Calculated properties

crystal & symmetry & case & theory & theoretical energy gap [eV] & observed \\
\hline
rhombohedral Mg₄SSeTe₂ & R3m, rhombohedral & - & HSE06 & 2.45 & - \\
cubic ThO₂ & - & external pressure of 12 GPa & PBEsol & 4.47 & ThO2 (fluorite (cubic), Fm-3m) at ambient pressure: band gap 5.4 eV (single crystal, spectroscopic ellipsometry) \\
stannite Ag₂ZnSnTe₄ & - & - & PBEsol+D3(BJ) & 0.00 & - \\
Sc2FePd & P4/mmm & - & HISS & 0.00 & - \\